Benchmark for TiHg (P4/mmm)

Volume: calculated: DFT (PBEsol) 17.89 Å³/atom; revTPSS 18.18 Å³/atom; DFT (r2SCAN) 18.6 Å³/atom; MACE-MPA-0 (machine-learned potential) 18.8 Å³/atom; hybrid DFT (HSE06) 18.49 Å³/atom; DFT (PBE) 18.91 Å³/atom; OFR2 18.26 Å³/atom; PET-OMat-S (machine-learned potential) 18.93 Å³/atom | expt.: 18.29 Å³/atom (diffraction)
Lattice constant c: calculated: DFT (r2SCAN) 4.133 Å | expt.: 4.041 Å (AuCu (L1_0) type)
Lattice constant a: calculated: DFT (r2SCAN) 2.996 Å | expt.: 3.009 Å (AuCu (L1_0) type); 3.01 Å (L1_0)